TiMoGe in P3m1
functional: PBEsol
formation enthalpy: -0.05 eV/atom

trigonal ZnMgBeTe3 in P3m1, #156
functional: PBEsol
bulk modulus K: 47 GPa

tetragonal Ru3TaTi2 in P4/mmm, #123
functional: PBEsol
remark: without LO-TO splitting
ω_max(Γ): 313 1/cm

rhombohedral ordered RbO3I0.5Br0.5 in R3m, #160
functional: PET-OMAD-S (machine-learned potential)
elastic modulus C44: 13.78 GPa
ω_max(Γ) of the simulation cell: 755.0 1/cm
excess enthalpy over a mechanical mixture of R3m RbO3Br and R3m RbO3I: 15.99 meV per atom
Poisson's ratio (Hill): 0.221
v_L (polycrystal): 2.998 km s⁻¹
transverse acoustic velocity v_T in polycrystalline form: 1.795 km s⁻¹

tetragonal ordered RbI0.5Cl0.5 in P4/mmm, #123
functional: PBEsol
transverse acoustic velocity v_T in polycrystalline form: 1.402 km s⁻¹
Debye temperature from elastic constants: 133.1 K

cubic diamond (C), +1.6% biaxial strain in the (001) plane
functional: GW (G0W0 from PBE)
calculated electronic band gap: 4.90 eV
observed: C (diamond, Fd-3m): band gap 5.47 eV (undoped)

cubic Cu3Ni in Pm-3m, #221
functional: PBEsol
Poisson's ratio (Hill): 0.352
v_L (polycrystal): 5.358 km s⁻¹
transverse acoustic velocity v_T in polycrystalline form: 2.560 km s⁻¹
Debye temperature from elastic constants: 385.4 K

W in Im-3m, -2% biaxial strain in the (001) plane
functional: PBE
average volume per atom: 15.7 Å³ per atom
observed: unstrained W (Im-3m): volume 15.85 Å³/atom (298 K, diffraction)